Calculations on cubic MgAgSn [F-43m] with DFT (PBEsol) yield a V/N of 22.3 Å³/atom. Experiment gives SrZnO2 (Pnma) a volume of 13.90 Å³/atom (diffraction). With MACE-MPA-0 (machine-learned potential), we obtain for trigonal SrZnO2 (strontium zinc oxide) [P3121] a V/N of 15.8 Å³/atom. Measurements on LaGaO3 (Pnma) find a volume of 11.78 Å³/atom (diffraction). With HSE06 hybrid DFT, we obtain for orthorhombic perovskite lanthanum gallate a V/N of 11.8 Å³/atom. Calculations on cubic V12Al3Sn [Fm-3] with r2SCAN meta-GGA yield a V/N of 14.1 Å³/atom. Calculations on hexagonal Na3Ba3SbBi2 [P-62m] with MACE-MPA-0 (machine-learned potential) yield a V/N of 37.2 Å³/atom. With r²SCAN+rVV10, we obtain for Lu2Cr2CSi2 [Fmmm] a V/N of 15.1 Å³/atom. With r²SCAN+D3(BJ), we obtain for monoclinic RbNaMgO2 [C2/c] a V/N of 15.5 Å³/atom. With r2SCAN meta-GGA, we obtain for monoclinic NbMo2Al8 [C2/m] a V/N of 15.2 Å³/atom.